{"formula": "Cs2MoOF5", "sg": "I4mm", "case": "(100) surface plane, slab thickness = 6.4 Å", "xc": "HSEsol", "theoretical band gap Eg [eV]": 3.29}
{"formula": "BaSrRhGe", "sg": "R3m", "xc": "r2SCAN+SOC", "formation enthalpy [eV/atom]": -0.57}
{"formula": "RbGaBiH", "sg": "P3m1", "case": "neutral hydrogen vacancy defect, supercell of 36 atoms", "xc": "LDA", "remark": "doubtful: the moment doesn't fit the electron count, so bands are partly filled on this k-mesh", "total spin moment per cell [μB]": 0.500, "maximum atom-resolved spin moment [μB]": 0.195}
{"formula": "SrY2O4", "sg": "I4_1/amd", "case": "substitutional sodium on the strontium site, sublattice concentration 1/4", "xc": "SCAN", "total spin moment per cell [μB]": 1, "maximum atom-resolved spin moment [μB]": 0.095}
{"formula": "Hf2CN", "sg": "P4/nmm", "case": "(110) surface plane, slab thickness = 9.1 Å", "xc": "HSE06", "remark": "doubtful: it includes the strain energy of another functional's geometry", "γ_surf [J/m^2]": 1.66}
{"formula": "Ba2ZnNAs", "sg": "P2_1/m", "xc": "DD-r2SCANH", "theoretical largest energy gap near the Fermi level [eV]": 1.460, "theoretical E_LUMO − E_HOMO [eV]": 1.460}
{"formula": "Hf2Pt", "sg": "Fd-3m", "case": "Zr substituting for Hf (14-fold site), 1 in 16", "xc": "HSE06", "remark": "doubtful: it includes the strain energy of another functional's geometry", "ΔE_sub [eV]": 0.06}
{"formula": "Ta2TiC2Si", "sg": "I4mm", "case": "neutral silicon vacancy defect, supercell of 30 atoms", "xc": "r²SCAN", "electronic density of states near the Fermi level (within about 0.4 eV) [states/eV per atom]": 0.374}
{"formula": "Cs5H4Br", "sg": "C2/m", "case": "(100) surface, 13.2 Å film", "xc": "r²SCAN", "theoretical band gap Eg [eV]": 2.83}
{"formula": "In3Ga2P2As3", "sg": "Cm", "case": "(010) surface, 4.1 Å film", "xc": "HSE06", "theoretical band gap Eg [eV]": 2.35}
{"formula": "Ag2In3", "sg": "P4/mbm", "case": "(100) surface plane, slab thickness = 11.2 Å", "xc": "vdW-DF-cx", "electronic density of states near the Fermi level (within about 0.2 eV) [states/eV per atom]": 0.379}
{"formula": "NbWS3Se", "case": "substitutional antimony on the selenium site in a sheet, sublattice concentration 1/6", "xc": "HSE06", "electronic density of states near the Fermi level (within about 0.4 eV) [states/eV per atom]": 0.286}
{"formula": "FePtNi5", "sg": "R3m", "case": "Co substituting for Ni (site 3 of 5), 20% Co", "xc": "PBEsol", "electronic density of states near the Fermi level (within about 0.4 eV) [states/eV per atom]": 1.208, "spin polarisation near the Fermi level [%]": -58.00, "total spin moment per cell [μB]": 7.193, "maximum atom-resolved spin moment [μB]": 2.594}
{"formula": "YSc3In2N6", "sg": "P-3m1", "case": "neutral H interstitial, 36-atom cell, from the pure elements", "xc": "r2SCAN+rVV10", "defect formation energy [eV]": 1.41}
{"formula": "Sc3NiC4", "sg": "Immm", "case": "(100) surface plane, slab thickness = 6.8 Å", "xc": "PBEsol", "γ_surf [J/m^2]": 2.30}
{"formula": "GeSb2Te4", "sg": "R-3m", "case": "neutral Ge-on-Sb antisite, 28-atom cell", "xc": "PBEsol", "electronic density of states near the Fermi level (within about 0.4 eV) [states/eV per atom]": 0.437}
{"formula": "Mg2Ge2PSbAs2", "sg": "C2", "xc": "r²SCAN", "formation enthalpy [eV/atom]": -0.30}
{"formula": "CsRbCd2SbAs", "sg": "P1", "xc": "PBEsol", "formation enthalpy [eV/atom]": -0.39}
{"formula": "YMnAu4", "sg": "P4/mmm", "case": "(110) surface plane, slab thickness = 5.0 Å", "xc": "PBEsol", "net magnetic moment μ [μ_B/atom]": 0.72}
{"formula": "CdHg2S2Se", "sg": "C2", "case": "neutral selenium vacancy defect, relative to the pure elements, supercell of 24 atoms", "xc": "MACE-MPA-0+D3(BJ) (machine-learned potential)", "defect formation energy [eV]": 1.38}
{"formula": "Ru2GeSn", "sg": "P4/mmm", "xc": "HSE06", "theoretical band gap Eg [eV]": 0.00}
{"formula": "Ca2La3Sn3", "sg": "P6_3/mcm", "xc": "LDA", "electronic density of states near the Fermi level (within about 0.4 eV) [states/eV per atom]": 0.596}
{"formula": "Ba5Ca", "sg": "Amm2", "case": "neutral Ca-on-Ba antisite (site 1 of 5), 36-atom cell", "xc": "r2SCAN+SOC", "electronic density of states near the Fermi level (within about 0.4 eV) [states/eV per atom]": 1.624}
{"formula": "BiNbO4", "sg": "Cmc2_1", "case": "(110) surface plane, slab thickness = 11.3 Å", "xc": "LDA", "remark": "doubtful: it includes the strain energy of another functional's geometry", "γ_surf [J/m^2]": 0.73}
{"formula": "MnRhPtAl", "sg": "F-43m", "case": "(110) surface, 4.3 Å film", "xc": "WC", "net magnetic moment μ [μ_B/atom]": 1.12}
{"formula": "wolframite-type MgMoO4", "case": "substitutional bismuth on the molybdenum site, sublattice concentration 1/4", "xc": "HLE17", "theoretical largest energy gap near the Fermi level [eV]": 1.828, "theoretical E_LUMO − E_HOMO [eV]": 0.000, "experiment": "undoped MgMoO4 (C2/m): band gap 4.97 eV (single crystal, optical absorption edge)"}
{"formula": "Ni3GeSe4", "sg": "I-42m", "case": "neutral nickel vacancy defect (site 2 of 2), supercell of 32 atoms", "xc": "r²SCAN", "electronic density of states near the Fermi level (within about 0.4 eV) [states/eV per atom]": 0.801}
{"formula": "Rb2LiCrI6", "sg": "P-3m1", "case": "(10-10) surface plane, slab thickness = 20.5 Å", "xc": "HISS", "conduction band minimum below the vacuum level [eV]": 3.90}
{"formula": "Mn7As4", "sg": "P-6m2", "xc": "PET-OMat-S (machine-learned potential)", "formation enthalpy [eV/atom]": -0.18}
{"formula": "NiGe2", "sg": "Fm-3m", "case": "neutral germanium-on-nickel antisite, 24-atom simulation cell, Ni-rich chemical potentials", "xc": "LDA", "remark": "doubtful: it includes the strain energy of another functional's geometry", "defect formation energy [eV]": 1.96}
{"formula": "Mg2SeI2", "case": "substitutional sulfur on the selenium site in a sheet, sublattice concentration 1/7", "xc": "HSE06", "ionisation energy [eV]": 6.78}
{"formula": "Ti2TaBi", "sg": "P4/mmm", "xc": "r²SCAN", "V/N [Å³ per atom]": 18.8}